First-principles data

ordered SnSe0.5S1.5 (R-3m, #166) by DFT-PBE => volume 25.3 Å³/atom
MoVTiHfO8 (P2, #3) by DFT-PBEsol => volume 12.1 Å³/atom
SnSiO4 (Cmmm) by DFT-PBEsol => volume 9.9 Å³/atom
Ge2Sb2Se2S3 (Cm, #8) by DFT (LDA) => volume 23.5 Å³/atom
FeCo (Cmme, #67) by DFT-PBEsol => volume 10.9 Å³/atom; vs measured: FeCo (Pm-3m): volume 11.66 Å³/atom (diffraction)
ordered Hf0.5Ti0.5Si2 (P2/c, #13) by PET-OMat-S (machine-learned potential) => volume 15.2 Å³/atom
Zn2SrSb2 (P-3m1, #164) by SevenNet-0 (machine-learned potential) => volume 28.0 Å³/atom; vs measured: volume 27.06 Å³/atom (diffraction)
B1 CaSe by DFT-r2SCAN => volume 26.2 Å³/atom
Rb4Cl3F (Pm-3m, #221) by PBE+D3 => volume 34.5 Å³/atom
ordered PdGe0.5Si0.5 (Cm, #8) by MACE-MPA-0 (machine-learned potential) => volume 15.5 Å³/atom
Nb2Ta4C2N (P1, #1) by DFT-r2SCAN => volume 13.7 Å³/atom
RuZrSi2 (Pmc21, #26) by DFT-PBEsol => volume 15.6 Å³/atom
Fe2P-type Pt2Ge by SevenNet-0 (machine-learned potential) => volume 15.9 Å³/atom
Fe2O3 (R-3c, #167) by PET-OMat-S (machine-learned potential) => volume 10.6 Å³/atom; vs measured: volume 10.06 Å³/atom (diffraction)
ordered Si0.5Ge0.5 (Ama2, #40) by PET-MAD-S 1.6 (machine-learned potential) => volume 21.4 Å³/atom
Ta2Mo (Fmmm) by DFT-r2SCAN => volume 17.2 Å³/atom
SnGe2 (Cm, #8) by PET-MAD-S 1.6 (machine-learned potential) => volume 27.1 Å³/atom
NiCo2Ti3Ge3 (Amm2, #38) by SevenNet-0 (machine-learned potential) => volume 13.8 Å³/atom
LiNaSiH6 (F-43m, #216) by DFT-PBE => volume 9.7 Å³/atom
Hg3Ru9B2C (P-3m1, #164) by SevenNet-0 (machine-learned potential) (remark: doubtful: it relaxed to a cell whose proportions differ from the given one's by over 8%) => volume 14.2 Å³/atom
ordered CdTe0.5S0.5 (P-4m2, #115) by MACE-MPA-0+D3(BJ) (machine-learned potential) => volume 29.8 Å³/atom
Ba2Si3Ge (Imm2) by DFT-PBEsol => volume 25.4 Å³/atom
Ba2ZrHfO6 (P4/mmm) by SevenNet-0+D3(BJ) (machine-learned potential) => volume 14.9 Å³/atom
NiRuZrSi2 (I-4m2, #119) by SevenNet-0 (machine-learned potential) => volume 14.8 Å³/atom
ZrHfTi2Cr2N6 (C2, #5) by DFT-PBE => volume 10.3 Å³/atom
InAl2Ga3N6 (P31m, #157) by WC => volume 11.8 Å³/atom
Al4As2S3 (P-6m2, #187) by PET-OMAD-S (machine-learned potential) => volume 19.5 Å³/atom
Ga6Sb4AsP (Cm, #8) by DFT-r2SCAN => volume 26.2 Å³/atom
NbP (I41md, #109) by DFT-PBEsol => volume 15.5 Å³/atom
NbGaO4 (Cmmm, #65) by DFT-PBEsol => volume 10.9 Å³/atom; vs measured: NbGaO4 (C2): volume 12.59 Å³/atom (diffraction)
ordered Hg0.25Zn0.75S (Cm, #8) by DFT-PBE => volume 21.8 Å³/atom
ordered Sn0.25Si0.75C (Amm2, #38) by DFT-PBE => volume 11.9 Å³/atom